Computed values

crystal & space group & system & method & remark & electrical resistivity at 300 K [μΩ·cm] & observed \\
\hline
BaHfAu$_{2}$Ga$_{2}$ & P$\bar{6}$m2, hexagonal & - & DFT (PBEsol) & - & 59 & - \\
NbTiMo$_{2}$ & Imm2, orthorhombic & in the unit cell of NbWMo$_{2}$ & DFT (r2SCAN) & - & 15 & - \\
PdSn$_{2}$ & Pnnm, orthorhombic & - & DFT (PBEsol) & - & 18 & - \\
PtAl & P4/nmm, tetragonal & - & DFT (PBEsol) & - & 7 & PtAl (cubic chiral B20 (FeSi type), P213): resistivity = 51 μΩ cm (single crystal, 300 K, electrical transport) \\
cubic Laves phase NaPt$_{2}$ & - & - & DFT (r2SCAN) & - & 11 & - \\
Sc$_{2}$TeSe & P$\bar{6}$m2, hexagonal & uniaxial [0001] strain of +1.5% & DFT (PBEsol) & - & 46 & - \\
Ca$_{2}$PtN$_{2}$ & I4/mmm, tetragonal & - & DFT (PBEsol) & - & 33 & - \\
VMo & Imma, orthorhombic & in the unit cell of NbMo & DFT (r2SCAN) & - & 18 & - \\
ZrTi$_{3}$C$_{4}$ & Pmmm, orthorhombic & - & DFT (r2SCAN) & - & 17 & - \\
RuNiMgGa & F$\bar{4}$3m, cubic & - & DFT (PBEsol) & - & 6 & - \\
CaNi$_{3}$Zn$_{2}$ & P6/mmm, hexagonal & - & DFT (PBEsol) & - & 11 & - \\
ZrPdGe$_{2}$ & P4/nmm, tetragonal & - & DFT (PBEsol) & - & 33 & - \\
TiCo$_{2}$P$_{2}$ & P$\bar{3}$m1, trigonal & - & DFT (r2SCAN) & - & 28 & - \\
Nb2PtPd & P4/mmm & - & DFT (r2SCAN) & - & 11 & - \\
La$_{3}$ZrO & Pm$\bar{3}$m, cubic & - & DFT (PBEsol) & - & 42 & - \\
ZrInGa2 & I-4m2 & on the lattice of ZrInAl2 & DFT (r2SCAN) & - & 14 & - \\
HfCu$_{4}$Au & F$\bar{4}$3m, cubic & in the unit cell of HfNi$_{4}$Au & DFT (r2SCAN) & - & 24 & - \\
Sc2HfAlC & P4/mmm & - & DFT (r2SCAN) & - & 23 & - \\
TiRh$_{4}$Zn$_{2}$Mg & P4/mmm, tetragonal & in the unit cell of TiRh$_{4}$Zn$_{2}$Al & DFT (r2SCAN) & - & 9 & - \\
Ba$_{2}$NiCu & R3m, rhombohedral & in the unit cell of Ba$_{2}$PtCu & DFT (r2SCAN) & - & 43 & - \\
Co$_{3}$NiSi$_{8}$ & Pm$\bar{3}$m, cubic & +4.5% isotropic strain within the (110) plane & DFT (PBEsol) & - & 16 & - \\
SrAu$_{2}$MgGe & Imm2, orthorhombic & - & DFT (r2SCAN) & - & 26 & - \\
TiTa$_{5}$Pt$_{2}$ & P$\bar{4}$m2, tetragonal & - & DFT (r2SCAN) & - & 116 & - \\
VMoN$_{2}$ & P$\bar{3}$m1, trigonal & - & DFT (r2SCAN) & - & 26 & - \\
HfZrCN & P$\bar{6}$m2, hexagonal & - & DFT (PBEsol) & - & 26 & - \\
Sc$_{2}$PdCu & P4/mmm, tetragonal & - & DFT (PBEsol) & doubtful & 18 & - \\
TaAl & P4/nmm, tetragonal & - & DFT (PBEsol) & - & 23 & TaAl (phase not stated): resistivity = 27 μΩ cm \\
NbW$_{2}$C$_{2}$N & Amm2, orthorhombic & - & DFT (PBEsol) & - & 18 & - \\
Pt3Pd & Cmmm & - & DFT (r2SCAN) & - & 11 & - \\
HfZrMoRh & F-43m & - & DFT (PBEsol) & - & 16 & - \\
WAgNi4 & F-43m & - & DFT (r2SCAN) & - & 48 & - \\
TaV3Ge2C2 & P3m1 & - & DFT (r2SCAN) & - & 35 & - \\